First-principles data

crystal  space group  theory  volume [Å³/atom]  lab value
CmPtP  P$\bar{6}$m2, no. 187  r2SCAN  20  -
CeRhGe  Pnma, no. 62  r2SCAN  20  volume = 19.69 Å³/atom (diffraction)
Rb$_2$PaUSe$_6$  Fm$\bar{3}$m, no. 225  r2SCAN+rVV10  32  -
ScPtGaGe  C2/m, no. 12  r2SCAN  17  -
Sc$_6$Zr$_2$Ag  P$\bar{6}$2m, no. 189  r2SCAN  23  -
C5H8F4N2O  C2/c  r2SCAN+rVV10  8  volume = 9.04 Å³/atom (93 K, diffraction)
Sc4As3Se  Pm-3m  r2SCAN  20  -
Ti4WRh3  P4/mmm  r2SCAN  15  -
Li$_2$PuI$_6$  P$\bar{3}$1m, no. 162  r2SCAN+rVV10  36  -
LiCaPaS$_4$  Imma, no. 74  r2SCAN+rVV10  25  -
LiPbAs  R$\bar{3}$m, no. 166  r2SCAN+rVV10  24  -
YMnB$_4$  Pbam, no. 55  r2SCAN  10  -
KSrFeCmO6  F-43m  r2SCAN+U  13  -
LaIrSi$_2$  Cmcm, no. 63  r2SCAN  19  -
ZrNbB$_4$  P6/mmm, no. 191  r2SCAN  10  -
La4Br5Cl  C2/m  r2SCAN+rVV10  31  -